{"formula": "Al1 In2 N4 Y1", "sg": "I-4m2, No. 119", "xc": "PET-OMAD-S (machine-learned potential)", "formation energy from the elements [eV atom⁻¹]": -0.58}
{"formula": "La1 Si1", "sg": "Cmcm, No. 63", "xc": "PET-OMat-S (machine-learned potential)", "formation energy from the elements [eV atom⁻¹]": -0.74, "measured": "La1 Si1 (Pnma): formation enthalpy -130 kJ/mol, or -0.65 eV/atom (298 K)"}
{"formula": "Ge1 Hf1 O6 Zn2", "sg": "R3, No. 146", "case": "+1.6% isotropic strain within the (0001) plane", "xc": "HSE06 hybrid DFT", "calculated energy band gap [eV]": 4.42}
{"formula": "B2 N1 P1", "sg": "R3m, No. 160", "case": "(0001)-plane biaxial strain: +1.5%, cell clamped out of plane", "xc": "PET-OMAD-S (machine-learned potential)", "lowest optical-branch frequency at the BZ center (negative for an imaginary mode) [cm-1]": 291.9}
{"formula": "LiWO3", "sg": "Pm-3m", "xc": "GGA-PBE", "remark": "doubtful", "density of states N(E) averaged over approximately E_F ± 0.2 eV [states/eV per atom]": 0.196}
{"formula": "ordered Zr0.5Ti0.5PdSi2", "sg": "Pm, No. 6", "case": "+2% isotropic strain within the (100) plane", "xc": "vdW-DF-C09", "calculated energy band gap [eV]": 0.00}
{"formula": "PtGe2", "sg": "Pnnm", "xc": "r2SCAN meta-GGA", "volume per atom [Å³ per atom]": 17.7, "measured": "volume 17.39 Å³/atom (diffraction)"}
{"formula": "ordered Ga0.5Al0.5As0.5Sb0.5", "sg": "R3m, No. 160", "xc": "SevenNet-l3i5+D3(BJ) (machine-learned potential)", "elastic tensor component C44 [GPa]": 22.71}
{"formula": "Pb1 Pt2 Si1", "sg": "Pmc2_1, No. 26", "case": "using the Pt2GeSi cell parameters", "xc": "GGA-PBEsol", "calculated energy band gap [eV]": 0.00}
{"formula": "zincblende CdS", "case": "under 2 GPa", "xc": "GGA-PBE", "m_e* [m_0]": 0.12, "measured": "CdS (hexagonal, P63mc) at ambient pressure: electron mass 0.21 m_e"}
{"formula": "Al1 Cu1 La4 O8", "sg": "C2/m, No. 12", "xc": "MACE-MPA-0 (machine-learned potential)", "B_0 [GPa]": 121}
{"formula": "O2 Sn1", "sg": "Fd-3m, No. 227", "xc": "MACE-MPA-0+D3(BJ) (machine-learned potential)", "B_0 [GPa]": 65, "measured": "O2 Sn1 (rutile, P42/mnm): bulk modulus 212.3 GPa"}
{"formula": "Cr6 In1 P4", "sg": "P-6m2, No. 187", "xc": "GGA-PBE", "formation energy from the elements [eV atom⁻¹]": -0.31}
{"formula": "wurtzite GaN", "xc": "GGA-PBE", "polycrystalline shear modulus in the Voigt-Reuss-Hill approximation [GPa]": 104.4, "E_VRH [GPa]": 260.1, "elastic tensor component C11 [GPa]": 323.2, "elastic tensor component C12 [GPa]": 111.3, "elastic tensor component C13 [GPa]": 77.99, "measured": "shear modulus 123 GPa (isotropic average of measured elastic constants), Young's modulus 295 GPa (nanoindentation), C11 390 GPa (wurtzite, single crystal, bulk), C12 145 GPa (wurtzite, single crystal, bulk), C13 106 GPa (wurtzite, single crystal, bulk)"}
{"formula": "C1 N1 Nb1 Ta1", "sg": "Pmm2, No. 25", "case": "+2.4% isotropic strain within the (010) plane", "xc": "GGA-PBEsol", "lowest optical-branch frequency at the BZ center (negative for an imaginary mode) [cm-1]": 154.8}
{"formula": "Cs1 F6 Sb1", "sg": "R-3, No. 148", "xc": "PBE0", "calculated energy band gap [eV]": 7.91}
{"formula": "TaNbC2", "sg": "P-6m2", "xc": "GGA-PBEsol", "remark": "without LO-TO splitting", "ω_max(Γ) [cm-1]": 745}
{"formula": "ordered Rb0.5K0.5PbI3", "sg": "P4/mmm, No. 123", "xc": "GGA-PBEsol", "lowest optical-branch frequency at the BZ center (negative for an imaginary mode) [cm-1]": -48.29}
{"formula": "beta-Sn3N4", "case": "+1.5% strain along the [0001] axis, no transverse cell relaxation", "xc": "r2SCAN meta-GGA", "calculated minimum direct band gap [eV]": 0.452, "measured": "unstrained Sn3N4 (Fd-3m): band gap 1.6 eV (powder, soft X-ray absorption and emission spectroscopy)"}
{"formula": "Pd1 Pt1 S2 Se2", "case": "atomically thin sheet, +1.5% uniaxial strain along the shortest lattice vector, other dimensions fixed", "xc": "GGA-PBE", "remark": "doubtful", "EA [eV]": 4.50}
{"formula": "bcc Fe", "sg": "Im-3m, No. 229", "xc": "r2SCAN meta-GGA", "magnetization M [μB per atom]": 2.64, "measured": "saturation moment per atom 2.22 μB (magnetization)"}
{"formula": "N2 Ta1 Zr1", "sg": "P3m1, No. 156", "case": "under 6 GPa", "xc": "GGA-PBE", "cell length a [Å]": 3.273, "c [Å]": 5.962, "ρ [g cm⁻³]": 9.009, "average nearest-neighbor distance [Å]": 2.027, "minimum first-shell coordination distance d_min of Ta [Å]": 1.970, "maximum first-shell bond length around tantalum [Å]": 2.081}
{"formula": "Al3 B5 N8", "sg": "P3m1, No. 156", "xc": "r2SCAN+D3(BJ)+SOC", "density of states N(E) averaged over approximately E_F ± 0.4 eV [states/eV per atom]": 0.155}
{"formula": "Au", "sg": "Fm-3m, No. 225", "xc": "AM05", "B_0 [GPa]": 173, "measured": "bulk modulus 166 GPa (fcc)"}